Simulation summary

WC gives CoTiSi in P31m, trigonal an electronic density of states near the Fermi level (within about 0.4 eV) of 0.735 states/eV per atom. WC predicts that the (10-10) surface of wurtzite CdTe in P63mc (12.1 Å film) has a computed E_gap of 1.13 eV. Experiment gives CdTe (P63mc) a band gap of 1.47 eV (film, UV-Vis absorption). DFT-PBEsol predicts that CdPbTe2 in R-3m, rhombohedral has an elastic modulus C13 of 38.56 GPa, an elastic modulus C33 of 69.77 GPa and an elastic modulus C44 of 26.56 GPa. PW91 predicts that a B(Al)× center in BAlP2 in R3m, rhombohedral (28-atom cell, from the pure elements) (remark: doubtful: it includes the strain energy of another functional's geometry) has a formation energy E_f of -0.22 eV. DFT-PBEsol predicts that the (001) surface of CoP in Pnma (5.5 Å film) has an electronic density of states near the Fermi level (within about 0.2 eV) of 0.681 states/eV per atom. rVV10 gives the NiPtSi2 (100) surface in Pmn21, orthorhombic (7.0 Å film) an electronic density of states near the Fermi level (within about 0.2 eV) of 0.434 states/eV per atom. PET-OMat-S (machine-learned potential) gives ZnHg2Cd3Te6 in P3m1, trigonal a polycrystalline shear modulus in the Voigt-Reuss-Hill approximation of 13.64 GPa, an E_VRH of 36.10 GPa, an elastic modulus C11 of 52.91 GPa, an elastic modulus C12 of 27.49 GPa, an elastic modulus C13 of 21.10 GPa and an elastic modulus C33 of 61.77 GPa. PET-OMAD-S (machine-learned potential) predicts that ordered LiBiSe1.5S0.5 in Imm2, orthorhombic has a volume of 23.0 A^3/atom. r2SCAN+D3(BJ) predicts that a neutral P vacancy in InGaP2 in R-3m (28-atom cell, from the pure elements) has a formation energy E_f of -0.29 eV. DFT-PBEsol predicts that the (001) surface of Al2Cu in P2/m (13.1 Å film) has an electronic density of states near the Fermi level (within about 0.2 eV) of 0.369 states/eV per atom. DFT-PBE gives ordered InSbSe0.5Te2.5 in Cm, monoclinic a computed lowest direct bandgap of 0.499 eV. DFT-PBE predicts that the (11-20) surface of BaPbS2 in R-3m (6.5 Å film) (remark: doubtful: it includes the strain energy of another functional's geometry) has a specific surface energy of 0.65 J/m2. DFT-PBEsol predicts that the ZnHg2SeTe2 (100) surface in Imm2, orthorhombic (6.6 Å film) has a computed lowest direct bandgap of 0.816 eV. DFT-PBE predicts that the (001) surface of diamond cubic Si in Fd-3m (8.2 Å film, hydrogen-capped) has a computed lowest direct bandgap of 1.488 eV. Experiment gives bulk Si (Fd-3m) a smallest direct gap of 3.4 eV (300 K). DFT-r2SCAN gives an As(Si) center (site 2 of 5) in ordered TiSi0.875Ge0.125 in C2/m, monoclinic (1 in 14) an electronic density of states near the Fermi level (within about 0.4 eV) of 0.532 states/eV per atom. DFT-r2SCAN predicts that a V(Ca)× center in CaKCO3F in P-6m2, hexagonal (28-atom cell) has a largest displacement of a host atom of 0.294 Å.